First-principles data

[PBE] TiVMnFe (P4mm, No. 99), (110) surface, thickness t = 8.1 Å (remark: doubtful): work function = 4.53 eV
[PET-OMAD-S (machine-learned potential)] NbWTe2S2, sheet: formation energy = -0.65 eV per atom
[BLYP] CoCu3 (Pmmm), (110) surface, 6.1 Å film: calculated band gap = 0.00 eV
[PET-OMat-S (machine-learned potential)] Nb2W3Mo2 (C2/m, No. 12): formation energy = -0.05 eV per atom
[r2SCAN] SrCu2Sb2 (P4/nmm, No. 129), (100) surface, thickness t = 6.9 Å: density of states within about 0.2 eV of the Fermi level = 0.404 states/eV per atom
[PBEsol] LaCuAl3 (I4mm), (100) surface, 6.4 Å film: mean distance to the nearest neighbour = 2.590 Å, distance between the film's outermost nuclei = 4.461 Å, shortest distance between two atoms = 2.322 Å
[PBEsol] LiSnNO (Pca21, No. 29): formation energy = -1.01 eV per atom
[PBEsol] α′-FeCo, (110) surface, thickness t = 5.9 Å: calculated band gap = 0.00 eV; vs measured: bulk FeCo (phase not stated): band gap 0 eV (metallic, no gap)
[PBE] SnC (P63mc, No. 186), (10-10) surface, slab thickness 9.2 Å, H-passivated: electron affinity = 2.75 eV
[PBEsol+D3(BJ)] Bi2Te2S (R-3m, No. 166), two-dimensional (2D) nanosheet, number of layers: 3: calculated band gap = 0.43 eV; vs measured: bulk Bi2Te2S (R-3m): band gap 0.22 eV (polycrystal, from the Seebeck coefficient against temperature)
[PBEsol] Cd2SeTe (P-4m2, No. 115), neutral interstitial Te (Te_i), 32-atom simulation cell, with respect to the elemental phases: formation energy = 1.48 eV
[PBE+D3(BJ)] HfZrN2Cl2 (R3m, No. 160), two-dimensional (2D) nanosheet, number of layers: 2: cleavage energy = 0.29 J/m²
[LDA] Cu2Sb-type MnAlGe (P4/nmm), (100) surface, 9.6 Å film (remark: doubtful: it includes the strain energy of another functional's geometry): surface energy = 1.72 J/m²
[HSE03] ZrTiO4 (I-4m2): calculated band gap = 3.34 eV; vs measured: ZrTiO4 (alloy, Pbcn): band gap 3.65 eV (diffuse reflectance at room temperature)
[r2SCAN] Mg5Al3 (Amm2, No. 38), Cd replacing Al (Cd_Al) (site 2 of 3), 1 of 24 replaced (remark: doubtful: it includes the strain energy of another functional's geometry): substitution energy = -0.15 eV
[PET-MAD-S 1.6 (machine-learned potential)] ZrTaC2 (P4/mmm, No. 123), (110) surface, thickness t = 6.9 Å: surface energy = 1.68 J/m²
[PBEsol] KSbS2 (C2/c, No. 15), (001) surface, thickness t = 11.7 Å: electron affinity = 3.50 eV
[PBEsol] AgCoAl (I4mm), (110) surface, 12.2 Å film: density of states within about 0.2 eV of the Fermi level = 0.667 states/eV per atom
[PBE0@PBE] Si5Ge3 (P-43m, No. 215): calculated widest gap near the Fermi level = 1.621 eV, calculated gap between filled and empty levels = 1.621 eV
[PBE] VMoGe4 (P21/m, No. 11), (010) surface, thickness t = 3.4 Å: surface energy = 1.50 J/m²
[PBE+D3(BJ)] S (P3221, No. 154) (remark: doubtful): volume = 23.3 Å³ per atom; vs measured: S (Fddd): volume 26.15 Å³/atom (293 K, diffraction)
[PBEsol] Fe2GeSi (Pmn21, No. 31), (010) surface, thickness t = 16.5 Å: surface energy = 2.26 J/m²
[PBEsol] AlGaP2 (P-4m2, No. 115), neutral Ga-on-Al antisite defect (Ga_Al), 32-atom simulation cell, with respect to the elemental phases: formation energy = 0.39 eV
[HSE06@PBE] In3AlP4 (P3m1, No. 156), (11-20) surface, thickness t = 10.2 Å: calculated smallest direct gap = 2.250 eV; vs measured: In3AlP4 (alloy, P63mc): band gap 2.05 eV (nanostructure, 300 K, cathodoluminescence)